Computed values

BeAlSiO4(OH) in P21/c
functional: BEEF-vdW
isotropic modulus of rigidity: 92.6 GPa
effective isotropic Young modulus Y: 229 GPa
Poisson's ratio of a randomly oriented polycrystal: 0.235
elastic stiffness coefficient c11: 267 GPa
elastic stiffness coefficient c12: 74.4 GPa
elastic stiffness coefficient c13: 95.8 GPa

CaMn2O4 in Pbcm
functional: BEEF-vdW
E_form: -2.21 eV/atom

Nowotny chimney-ladder Mn15Si26
functional: rev-vdW-DF2
V/N: 11.9 Å³/atom
measured: volume = 12.18 Å³/atom (diffraction)

rock-salt CaSe in Fm-3m, on the r2SCAN+rVV10 structure
functional: PBE0
calculated direct band gap: 4.71 eV
measured: smallest direct gap = 4.9 eV (NaCl type, single crystal, 2 K, direct gap at X point)

rutile MgF2 in P42/mnm
functional: DFT-LDA
remark: of the electrons alone, at long wavelengths
refractive index (RI): 1.43
refractive index anisotropy (Δn): 0.0132
measured: refractive index = 1.38 (tetragonal, anisotropic), size of the birefringence = 0.012 (single crystal, green light, optically positive)

K2Hg(CN)4 in Fd-3m
functional: RPBE
V/N: 26.9 Å³/atom
measured: volume = 23.61 Å³/atom (diffraction)

wurtzite ZnS
functional: r²SCAN
V/N: 19.6 Å³/atom
measured: volume = 19.81 Å³/atom (diffraction)

BiSeI in Pnma
functional: BLYP
remark: it relaxed far from the starting structure
a-axis lattice constant: 10.718 Å
lattice parameter b: 4.445 Å
c: 14.133 Å
measured: a = 8.707, b = 4.22, c = 10.584 Å (on the paper's own axes)

Sr3Cu2Sc2O5S2 in I4/mmm
functional: rVV10
V/N: 15.8 Å³/atom
measured: volume = 15.42 Å³/atom (diffraction)

α-TeO2
functional: HSEsol
ε∞: 4.82
measured: electronic permittivity = 5.38 (alpha, tetragonal paratellurite, single crystal, along c, 300 K, FT-IR reflectance)

monoclinic CuF2
functional: r²SCAN+rVV10
remark: in its own antiferromagnetic order
total magnetic moment per atom: 0.00 μB/atom

K2Ca(CO3)2 in R-3m
functional: HSE06+D3
E_form: -2.17 eV/atom